Simulation summary

Pb₃Te₂Br₂ (space group C2/m), biaxially strained by +0.75% in the (001) plane; DFT (PBEsol); threshold energy for strong absorption (10 per micrometer): 1.678 eV; reflectance at 589 nm: 48.28 %; refractive index at a wavelength of 589 nm: 4.727; Im(ñ) at 589 nm: 1.939; refractive index at a wavelength of 193 nm: 1.153; Im(ñ) at 193 nm: 1.184
PbHg₃STe₃ (space group R3m); DFT (PBEsol); heat of formation: -0.09 eV atom⁻¹
stannite Cu₂ZnGeTe₄, biaxially strained by +1% in the (110) plane; hybrid DFT (HSE06); calculated E_gap: 0.26 eV
WMoS2Se2 (space group P3m1); DFT (r2SCAN); calculated smallest direct gap: 1.476 eV; vs lab value: WMoS2Se2 (alloy, P63/mmc): optical gap 1.74 eV (nanostructure, UV-Vis absorbance)